Computed values

Q: What does GFN1-xTB (tight binding) give for B8 aluminum arsenide (remark: doubtful: it relaxed to a cell whose proportions differ from the given one's by over 8%)?
A: The lowest zone-center optical phonon frequency (negative if imaginary) is 117.0 cm-1.

Q: What does PET-MAD-S 1.6+D3(BJ) (machine-learned potential) give for CaCl2 (R-3m)?
A: The average volume per atom is 27.5 A^3/atom.
Measurements on CaCl2 (Pnnm) find a volume of 28.09 Å³/atom (diffraction).